crystal; space group; method; atomic volume [Å3/atom]; measured
SnNb6S14; R3, rhombohedral; r2SCAN+rVV10; 20.1; -
KBa4SiS4; Pban, orthorhombic; r²SCAN; 32.8; -
Pd8B; Fm-3m, cubic; r²SCAN; 14.3; -
BaPbO2; C2/c, monoclinic; r²SCAN; 20.0; -
GaCr8Te16; P3m1, trigonal; r2SCAN+rVV10; 25.7; -
SrB5C2N2H3; Pc, monoclinic; HSE; 9.5; -
Rb3BaIO6; R-3c, rhombohedral; r²SCAN; 20.0; -
GdAg7HgSn3Te4Se8; P1; r2SCAN+rVV10; 28.7; -
Co3Cu2Si; P21/m, monoclinic; r²SCAN; 11.0; -
Ga2Al7; R-3m, rhombohedral; r²SCAN; 16.4; -
LiSr4GdAg6(AsO4)6; P-1, triclinic; r²SCAN; 14.6; -
TiReC2; P63/mmc, hexagonal; r²SCAN; 9.9; -
BaHf2Al20; Fd-3m, cubic; r²SCAN; 18.3; -
Li4O(OH)2; I4/mmm, tetragonal; optB86b-vdW; 8.5; -
HfNb3Mn4Fe2Si2; Cm; r²SCAN; 13.8; -
ordered Sb2Te0.5Se2.5; P21/c, monoclinic; r2SCAN+rVV10; 29.5; -
Na2Ca2SiTe; R-3m, rhombohedral; r2SCAN+rVV10; 30.8; -
TiNi6Pt4ZnAl8; P4/mmm; r²SCAN; 12.9; -
NpB6O12; C2/c, monoclinic; r2SCAN+rVV10; 11.1; -
Co2FeTl; Cmcm, orthorhombic; r²SCAN; 14.4; -
Ca3SiO; R-3, rhombohedral; HSE; 23.4; Ca3SiO (Pnma): volume = 20.98 Å³/atom (diffraction)
Cu2ZnGeSe2S2; Pmn21, orthorhombic; r²SCAN; 20.1; -
AgMgZnAlTe4; I-4, tetragonal; r²SCAN; 30.9; -
Ti8Pt8GaGe4Si3; I-4m2, tetragonal; r²SCAN; 17.3; -